DFT results

When FeB-type TiSi in Pnma is calculated with PET-OMAD-S (machine-learned potential), the G_Hill is 96.71 GPa, the VRH Young's modulus is 237.4 GPa, the isotropic Poisson ratio (VRH) is 0.227, the polycrystalline longitudinal elastic wave velocity vl is 7.939 km/s, the speed of sound (shear waves, polycrystal) is 4.717 km/s and the Debye characteristic temperature from elastic data is 637.6 K. When it is measured, the Young's modulus is 255 GPa (polycrystal, nanoindentation at 50 mN).

When Ga4PN3 in P-43m is calculated with PET-OMAD-S (machine-learned potential), the G_Hill is 78.29 GPa, the VRH Young's modulus is 198.2 GPa, the highest Gamma-point phonon wavenumber of the calculated cell is 556.8 cm⁻¹, the GaP–GaN mixing energy (F-43m endmembers as reference) is 192.9 meV per atom, the isotropic Poisson ratio (VRH) is 0.266 and the empirically predicted hardness HV is 11.82 GPa.

When tetragonal WMo2 in I4/mmm is calculated with GGA-PBEsol (remark: without LO-TO splitting), the highest phonon wavenumber at q = 0 (without LO–TO splitting) is 259 cm⁻¹.

We ran revTPSS on antifluorite Rb2Se in Fm-3m ((001) biaxial strain, ε = -2.25%) and found that its electron effective mass is 0.33 m0.

We ran GGA-PBEsol on rhombohedral MgGeN2 in R3m ((0001) biaxial strain, ε = -1.2%) and found that its G_Hill is 70.78 GPa, its VRH Young's modulus is 183.5 GPa, its C11 is 282.7 GPa, its C12 is 105.0 GPa and its C13 is 64.22 GPa.

When tetragonal ordered Sr2.5Ca0.5NBi in I4/mmm is calculated with PET-OMAD-S (machine-learned potential), the bulk elastic modulus is 49 GPa.

When hexagonal AgAl in P6_3/mmc is calculated with PET-OMat-S (machine-learned potential), the bulk elastic modulus is 86 GPa.

When rock-salt HfN in Fm-3m is calculated with GGA-PBEsol, the volume is 11.3 A^3/atom. Experimentally, it has a volume of 11.53 Å³/atom (diffraction).

We ran GW (G0W0@PBE) on trigonal GaAl2P2Sb in P3m1 (uniaxial [0001] strain of +2%) and found that its computed lowest direct bandgap is 1.023 eV.

We ran r²SCAN on tetragonal NbMo2 in I4/mmm and found that its electrical resistivity at 300 K is 4.5 μΩ-cm.

When L12 YAl3 is calculated with PET-MAD-S 1.6 (machine-learned potential), the volume is 19.2 A^3/atom.

We ran GGA-PBEsol on zinc-blende ZnTe and found that its G_Hill is 24.19 GPa, its VRH Young's modulus is 62.61 GPa, its C11 is 71.63 GPa, its C12 is 40.26 GPa and its C44 is 32.34 GPa. When it is measured, the shear modulus is 23 GPa (polycrystal, 298 K), the Young's modulus is 64 GPa (zincblende, isotropic polycrystal average), the C11 is 71.34 GPa (cubic, single crystal, 298 K, constant E), the C12 is 41 GPa (sphalerite, single crystal) and the C44 is 31.2 GPa (300 K).

When cubic WRe in Pm-3m is calculated with r²SCAN, the dimensionless electron–phonon coupling λel-ph is 1.277 and the electronic mean free path at T = 300 K is 2.911 nm.

We ran GGA-PBEsol on tetragonal InAl2NAs2 in I-4m2 and found that its lattice parameter a is 3.841 Å, its unit-cell parameter c is 15.43 Å, its ρ_calc is 4.854 g/cm3 and its mean NN distance is 2.254 Å.

When Heusler ScCu2Ga is calculated with PET-OMAD-S (machine-learned potential) (remark: without LO-TO splitting), the highest phonon wavenumber at q = 0 (without LO–TO splitting) is 258 cm⁻¹.

When ZnAl2Se4 in Fd-3m is calculated with HSE06@PBE, the computed energy gap is 2.46 eV. Experiment gives ZnAl2Se4 (I-4) a band gap of 3.52 eV (13 K, optical energy gap).

We ran r²SCAN on hexagonal ScLiGe in P6_3mc and found that its ρ_calc is 4.035 g/cm3, its mean NN distance is 2.605 Å, its lattice parameter a is 4.253 Å, its unit-cell parameter c is 6.542 Å and its avg. NN distance at the Li site (7 neighbors) is 2.724 Å.

When rhombohedral ordered Cd0.5Mg0.5S in R3m is calculated with GGA-PBEsol, the volume is 23.6 A^3/atom.

We ran r²SCAN on cubic TaC (at 4 gigapascals) and found that its electrical resistivity at 300 K is 18.7 μΩ-cm. As measured, TaC (Fm-3m) at ambient pressure has a resistivity of 25 μΩ cm (295 K, handbook value).

When orthorhombic WGeSi in Fdd2 (same cell size and shape as TiGeSi) is calculated with PW91, the D(E) averaged from about 0.2 eV below to about 0.2 eV above EF is 0.308 states/eV per atom.

We ran GGA-PBEsol on zinc-blende GaN and found that its lattice parameter a is 4.497 Å, its ρ_calc is 6.117 g/cm3, its mean NN distance is 1.947 Å and its average distance from N to its 4 nearest neighbors is 1.947 Å. In experiments on it, a = 4.52 Å (β) and the density is 6.095 g/cm³ (zincblende).

We ran revPBE on zinc-blende BP in F-43m (-1% uniaxial strain along [111]) and found that its volume is 11.7 A^3/atom. As measured, unstrained BP (F-43m) has a volume of 11.77 Å³/atom (diffraction).

When rhombohedral NaTlSe2 in R-3m is calculated with r2SCAN+rVV10 (remark: doubtful), the hole eff. mass (directional harmonic avg.) is 0.680 m0.

When rock-salt BaO is calculated with PET-OMAD-S (machine-learned potential), the G_Hill is 38.11 GPa, the VRH Young's modulus is 97.32 GPa, the C11 is 132.6 GPa, the C12 is 42.68 GPa, the C44 is 34.13 GPa and the isotropic Poisson ratio (VRH) is 0.277. Experimentally, BaO (Fm-3m) has a shear modulus of 35.55 GPa (rock salt, single crystal, 298 K, Hill average from single-crystal constants, ultrasonic pulse), a C11 of 125.7 GPa (single crystal, 293 K, ultrasonic), a C12 of 48.1 GPa (single crystal, 293 K, ultrasonic), a C44 of 34.4 GPa (rocksalt) and a Poisson's ratio of 0.297 (isotropic average of measured elastic constants).